Computed values

* tetragonal Ti3WCu2 in P4/mmm: r²SCAN volume per atom 15.0 A^3/atom
* rhombohedral CaLa2PbO6 in R-3: HSE volume per atom 15.5 A^3/atom
* 2H-InAs, (10-10) biaxial strain, ε = -0.8%: GFN1-xTB (tight binding) volume per atom 27.9 A^3/atom [expt.: unstrained InAs (F-43m): volume = 27.79 Å³/atom (diffraction)]
* tetragonal Sr3Fe2O4Br2 in I4/mmm: HSEsol volume per atom 17.0 A^3/atom